DFT results

Task: estimate the LDA result for PbGe in F-43m.
Answer: volume per atom 31 Å^3/atom

Task: estimate the LDA result for monoclinic ordered GaSe0.875S0.125 in #6.
Answer: mh* (harmonic average over directions) 0.214 m_0

Task: estimate the PBEsol result for 27R-SiC in #160 (+1% biaxial strain parallel to (0001)).
Answer: volume per atom 11 Å^3/atom
When unstrained SiC (27-layer polytype, R3m) is measured, the volume is 10.34 Å³/atom (diffraction).

Task: estimate the PBE result for ScAl2 in Fd-3m (on the lattice of YAl2).
Answer: nearest-neighbor distance averaged over all atoms 2.944 Å and avg. NN distance at the Sc site (16 neighbors) 3.300 Å